MACE-MPA-0 (machine-learned potential) predicts that Ca2Hf3O8 (space group C2/m) (+2.25% shear strain between [100] and [010]) has a strain energy of 0.693 meV/atom and a shearing stress (τ) of 0.688 GPa.
DFT-r2SCAN gives Sc3SiTe2 (space group Immm) an average volume per atom of 23.9 Å³/atom.
DFT-HSE06 predicts that cadmium gallium oxide (CdGa2O4) (space group P-42m) has a ΔHf of -1.64 eV/atom. When CdGa2O4 (Fd-3m) is measured, the formation enthalpy is -1356 kJ/mol (298 K, Kubaschewski's thermochemical tables).
DFT-PBEsol gives ZnHgIn2F10 (space group P-1) a ΔHf of -2.16 eV/atom.
DFT-PBEsol predicts that Na2HgBr4 (space group Cmmm) has a me* of 0.38 mₑ.
DFT-PBEsol predicts that Pb3Ge5 (space group Pmm2) has an average volume per atom of 29.1 Å³/atom.
DFT-PBEsol predicts that magnesium carbodiimide (MgCN2) (space group R-3m) (-1.6% uniaxial strain along [11-20]) has a calculated energy gap of 3.52 eV.
r2SCAN+SOC predicts that tellurium(IV) oxide (TeO2) (space group C2) (-3% biaxial strain in the (100) plane) has a calculated energy gap of 3.48 eV. Experiment gives unstrained TeO2 (amorphous) an optical gap of 3.79 eV (bulk glass).